DFT results

## Ru$_{3}$Co$_{4}$Ge$_{2}$Si$_{2}$ (space group P3m1), Pt substitutional on Ru (Pt$_{\mathrm{Ru}}$) (7-fold site), on 1 of 9 sublattice sites
vdW-DF2 results
remark: doubtful: it includes the strain energy of another functional's geometry
substitutional energy: -0.28 eV

## NiRhF$_{6}$ (space group P312)
MACE-MPA-0 (machine-learned potential) results
bulk modulus K: 52 GPa

## ordered CdSe$_{0.25}$Te$_{0.75}$ (space group Pc), neutral Te vacancy (V$_{\mathrm{Te}}$) (site 2 of 3), 32-atom host supercell
DFT-HSE06 results
calculated largest E$_{g}$ near the Fermi energy: 1.504 eV
calculated highest occupied to lowest unoccupied eigenvalue gap: 1.504 eV

## Mg$_{4}$CdHg$_{5}$S$_{2}$Se$_{8}$ (space group Pm)
DFT-r2SCAN results
average distance from Cd to its 4 nearest neighbors: 2.639 angstrom
average distance from Hg to its 4 nearest neighbors: 2.653 angstrom

## sinoite (disilicon dinitride oxide), Na substitutional on Si (Na$_{\mathrm{Si}}$), on 1 of 12 sublattice sites
DFT-HSE06 results
calculated largest E$_{g}$ near the Fermi energy: 3.790 eV
calculated highest occupied to lowest unoccupied eigenvalue gap: 1.278 eV
net spin magnetisation per cell: 3 μ_B
largest atomic spin magnetic moment: 0.574 μ_B

## SnPbTi$_{2}$O$_{6}$ (space group I4mm)
DFT-HSE06 results
mass density: 6.359 g/cm³
mean nearest-neighbour (NN) spacing: 1.954 angstrom
lattice parameter along the a axis: 5.373 angstrom
c-axis lattice parameter: 9.366 angstrom
average distance from Pb to its 8 nearest neighbors: 2.651 angstrom
average distance from Sn to its 8 nearest neighbors: 2.601 angstrom

## Na2BiInSe4 (space group P2/m), neutral Na-on-In antisite, 32-atom cell, from the pure elements
r²SCAN+D3(BJ) results
defect formation enthalpy ΔH$_{f}$: 1.04 eV

## HfWO$_{4}$(110) surface (space group I4$_{1}$md), 9.6 Å thin film
r²SCAN+D3(BJ)-ATM results
electron affinity (EA): 4.26 eV

## MgZnPt$_{3}$Si (space group R3m)
DFT (LDA) results
calculated energy band gap: 0.00 eV

## Bi2OS2 (space group Ibam), Mg substituting for Bi, 1 in 12
optB88-vdW results
remark: doubtful: the cell isn't fully relaxed
substitutional energy: -1.46 eV

## Ni$_{2}$Cu$_{2}$Al$_{3}$ (space group R3m)
PET-OMat-S (machine-learned potential) results
bulk modulus K: 122 GPa

## Ti$_{4}$NbCN$_{4}$ (space group R-3m)
DFT-r2SCAN results
near-Fermi-level density of states (DOS, window half-width ≈ 0.4 eV): 0.370 states/eV per atom

## RuPt (space group P-6m2)
DFT-PBEsol results
calculated energy band gap: 0.00 eV

## V2WMoTe8 (space group Pmm2), As substituting for Te (next to 2 Mo and 1 V), 1 in 16
r²SCAN+rVV10 results
remark: doubtful: the average over energy may be far from the value at the Fermi level itself, and can even change the other way
spin polarisation near the Fermi level: -14.63 %

## Rb2Cu2HfTe4 (space group C2/m)
DFT-HSE06 results
enthalpy of formation: -0.87 eV per atom

## Al1 B1 N2 (space group Imm2, no. 44), Zn substitutional on B (site 1 of 3), 25% Zn doping
mTASK results
remark: doubtful
calculated largest E$_{g}$ near the Fermi energy: 2.578 eV

## AuSnSb (space group R3), Pt substitutional on Au (Pt$_{\mathrm{Au}}$) (site 1 of 3), on 1 of 12 sublattice sites
r²SCAN+SOC results
near-Fermi-level density of states (DOS, window half-width ≈ 0.4 eV): 0.450 states/eV per atom

## cubic tungstic oxide
DFT-r2SCAN results
lattice parameter along the a axis: 3.808 angstrom
mass density: 6.973 g/cm³
mean nearest-neighbour (NN) spacing: 1.904 angstrom
average distance from O to its 2 nearest neighbors: 1.904 angstrom
experimental value: a = 3.772 Å (powder); WO3 (P21/c): density = 7.16 g/cm³ (specific gravity)

## Si27PC4 (space group P1), middle pair
DFT-HSE06 results
near-Fermi-level density of states (DOS, window half-width ≈ 0.4 eV): 0.103 states/eV per atom

## Pt$_{3}$Sn$_{4}$ (space group R-3m)
AM05 results
remark: doubtful: it includes the strain energy of another functional's geometry
enthalpy of formation: -0.54 eV per atom

## AgBSe$_{2}$ (space group P-1), 2D sheet, 2-layer slab
DFT (LDA) results
conduction-band effective mass: 0.40 m_e

## Ge$_{3}$Sb$_{2}$Se$_{3}$Te$_{3}$ (space group Cm), Cu substitutional on Ge (Cu$_{\mathrm{Ge}}$) (site 2 of 3), on 1 of 9 sublattice sites
DFT (LDA) results
near-Fermi-level density of states (DOS, window half-width ≈ 0.4 eV): 0.251 states/eV per atom

## NbCrMo4 (space group P2/m)
N12 results
volume: 15.1 Å3/atom

## Ir$_{2}$SbAsS$_{2}$ (space group P2$_{1}$)
DFT-PBEsol results
enthalpy of formation: -0.58 eV per atom

## Na$_{3}$YCl$_{6}$ (sodium yttrium chloride) (space group R-3)
PET-MAD-S 1.6+D3(BJ) (machine-learned potential) results
volume: 25.8 Å3/atom
experimental value: Na3YCl6 (P21/c): volume = 25.23 Å³/atom (293 K, diffraction)

## Ti$_{4}$Mo$_{3}$(010) surface (space group Cm), 4.7 Å thin film
optPBE-vdW results
work function: 3.70 eV

## Cr$_{2}$MnZnF$_{8}$ (space group C2/m)
DFT-PBEsol results
remark: not the ground state
Θ$_{D}$ (elastic): 361.7 K

## Pd$_{9}$NiSn$_{2}$ (space group P4/mmm), Pb substitutional on Sn (Pb$_{\mathrm{Sn}}$), on 1 of 4 sublattice sites
MACE-MPA-0 (machine-learned potential) results
substitutional energy: 0.93 eV

## Mg$_{6}$Y$_{2}$Zr (space group P6/mmm)
WC results
calculated energy band gap: 0.00 eV

## wolframite-type scandium orthoniobate (space group P2/c), Ag substitutional on Sc (Ag$_{\mathrm{Sc}}$), on 1 of 4 sublattice sites
DFT-r2SCAN results
net spin magnetisation per cell: 2 μ_B
largest atomic spin magnetic moment: 0.794 μ_B

## C3 Mn1 Sc3 (space group Cmcm, no. 63), (001)-oriented surface, 9.3 Å thick film
DFT-HSE06 results
work function: 3.64 eV

## NiTaO$_{4}$(110) surface (space group I4$_{1}$md), 4.6 Å thin film
DFT-PBEsol results
specific surface energy: 0.97 J/m2